{"formula": "OsGe", "sg": "P2_13", "case": "(111) in-plane biaxial strain of +1.6%, no out-of-plane cell relaxation", "xc": "PET-OMAD-S+D3(BJ) (machine-learned potential)", "remark": "without LO-TO splitting", "maximum zone-center phonon frequency (no LO-TO splitting) [1/cm]": 312}
{"formula": "ordered KCl0.8I0.2", "sg": "R-3m", "case": "at 1 gigapascals", "xc": "PBEsol", "remark": "without LO-TO splitting", "maximum zone-center phonon frequency (no LO-TO splitting) [1/cm]": 200}
{"formula": "NbHf2TaSi4", "sg": "Pmmm", "xc": "PBEsol", "remark": "without LO-TO splitting", "maximum zone-center phonon frequency (no LO-TO splitting) [1/cm]": 366}
{"formula": "3R-InSe", "xc": "r2SCAN+rVV10", "remark": "without LO-TO splitting", "maximum zone-center phonon frequency (no LO-TO splitting) [1/cm]": 228, "expt.": "highest zone-centre phonon = 227 cm⁻¹ (gamma (layered), Raman)"}
{"formula": "BaCaSn2O6", "sg": "P4mm", "xc": "MACE-MPA-0 (machine-learned potential)", "remark": "without LO-TO splitting", "maximum zone-center phonon frequency (no LO-TO splitting) [1/cm]": 713}
{"formula": "TiWO4", "sg": "Cmmm", "xc": "PBE", "remark": "without LO-TO splitting", "maximum zone-center phonon frequency (no LO-TO splitting) [1/cm]": 649}
{"formula": "PbHgOs4", "sg": "P-6m2", "xc": "MACE-MPA-0 (machine-learned potential)", "remark": "without LO-TO splitting", "maximum zone-center phonon frequency (no LO-TO splitting) [1/cm]": 183}
{"formula": "Si-XII", "case": "-2% (0001) biaxial strain", "xc": "spline MEAM (force field)", "remark": "doubtful: this method may have relaxed the cell to another structure than the given one; without LO-TO splitting", "maximum zone-center phonon frequency (no LO-TO splitting) [1/cm]": 606, "expt.": "unstrained Si (diamond cubic, Fd-3m): highest zone-centre phonon = 520 cm⁻¹ (single crystal, micro-Raman)"}
{"formula": "Al2LuScSe6", "sg": "P2_1/c", "xc": "SevenNet-0 (machine-learned potential)", "remark": "without LO-TO splitting", "maximum zone-center phonon frequency (no LO-TO splitting) [1/cm]": 326}
{"formula": "ordered Al0.5In0.5N", "sg": "R-3m", "xc": "LDA", "remark": "without LO-TO splitting", "maximum zone-center phonon frequency (no LO-TO splitting) [1/cm]": 623}
{"formula": "MnAu", "sg": "Pm-3m", "xc": "MS2", "remark": "not the ground state; without LO-TO splitting", "maximum zone-center phonon frequency (no LO-TO splitting) [1/cm]": 206}
{"formula": "HfSnTi2O8", "sg": "P2", "xc": "PET-OMat-S (machine-learned potential)", "remark": "without LO-TO splitting", "maximum zone-center phonon frequency (no LO-TO splitting) [1/cm]": 776}
{"formula": "AlTiLu2O6", "sg": "I4/m", "xc": "MACE-MPA-0 (machine-learned potential)", "remark": "without LO-TO splitting", "maximum zone-center phonon frequency (no LO-TO splitting) [1/cm]": 765}
{"formula": "V4Li2O11", "sg": "C2/m", "xc": "SevenNet-0+D3(BJ) (machine-learned potential)", "remark": "without LO-TO splitting", "maximum zone-center phonon frequency (no LO-TO splitting) [1/cm]": 1023}
{"formula": "ZnSb2", "sg": "Pa-3", "xc": "LDA", "remark": "without LO-TO splitting", "maximum zone-center phonon frequency (no LO-TO splitting) [1/cm]": 178}
{"formula": "cubic TiBaO3", "sg": "Pm-3m", "xc": "PBEsol", "remark": "without LO-TO splitting", "maximum zone-center phonon frequency (no LO-TO splitting) [1/cm]": 467, "expt.": "TiBaO3 (P4mm): highest zone-centre phonon = 515 cm⁻¹ (single crystal, Raman)"}